DFT results

Ga3 Hf1 Rh6 Zr2 (Immm) by r2SCAN -> enthalpy of formation -0.96 eV per atom
C1 Lu5 (R3̄m) by PET-OMAD-S (machine-learned potential) -> elastic modulus C44 19.85 GPa, Poisson's ratio (Voigt–Reuss–Hill average) 0.268, longitudinal sound speed in the polycrystalline material 2.977 km/s, transverse acoustic velocity v_T in polycrystalline form 1.677 km/s, Debye temperature (elastic) 193.9 K
GeSc2Te4 (R3m) by r2SCAN+rVV10 -> calculated density 5.397 g/cm³, mean NN distance 2.842 angstrom, unit-cell parameter a 4.081 angstrom, cell parameter along the c axis 43.06 angstrom, average nearest-neighbor distance at the 6-coordinate Sc site 2.927 angstrom
S3 Se2 Sn3 Te1 (R3) by HSE06+D3(BJ) -> calculated band gap 1.11 eV
Pb2CGe (P3m1) by LDA -> density of states N(E) averaged over approximately E_F ± 0.4 eV 0.225 states/eV per atom
Ir2 Mo1 Ta1 (I4̄m2) by HSE06 -> minimum optical phonon frequency ω_min at the Γ point (imaginary modes negative) 107.1 cm⁻¹
Ge1 Ni1 Ti1 (Pnma), +1.5% (001) biaxial strain, out-of-plane dimension fixed by AM05 -> E_strain 7.010 meV/atom, average in-plane stress (tensile positive) 5.428 GPa
Al2 Ru1 Ti1 (F4̄3m) by WC -> electron effective mass m* 0.42 m_0
Br1 Cl5 Cs2 Sn1 (I4mm) by PET-OMat-S+D3(BJ) (machine-learned potential) -> V/N 32.5 Å3/atom
H3BOF4 (P-1), at 3 GPa by rVV10 -> V/N 8.1 Å3/atom [measured: H3BOF4 (P-1) at ambient pressure: volume = 9.84 Å³/atom (diffraction)]
Ga3 In1 P3 Sb1 (P3m1), at 1 GPa by r2SCAN -> V/N 23.4 Å3/atom
Cs2Li2ThO4 (C2/m), on the lattice of Rb2Li2ThO4 by r2SCAN0 -> calculated band gap 5.01 eV